DFT results

1. BaTeF6 (space group C2/m): GGA-PBEsol (remark: doubtful) hole effective mass (harmonic mean over directions) 0.982 mₑ
2. WSnS2Se2 (space group R3m): LDA V/N 20.2 A^3/atom
3. CaBe (space group Pmma): r²SCAN (remark: doubtful: the cell and its end members may not have kept one structure) enthalpy of mixing ΔH_mix with respect to pure P63/mmc beryllium and P63/mmc calcium 344.3 meV atom⁻¹
4. SiGe9 (space group I-4m2), +0.8% uniaxial strain along [110]: GFN1-xTB (tight binding) calculated band gap 0.00 eV
5. Rh2AgGe (space group P4/mmm): GGA-PBEsol K0 205 GPa
6. WN2 (space group P-6m2): PET-OMat-S+D3(BJ) (machine-learned potential) V/N 9.6 A^3/atom [lab value: WN2 (R-3m): volume 13.18 Å³/atom (diffraction)]
7. ZnSiAs2 (space group R3m): PBEsol+D3(BJ) V/N 21.0 A^3/atom
8. MoIrNiZn (space group I-4m2): GGA-PBEsol bulk resistivity at room temperature 30.3 μΩ cm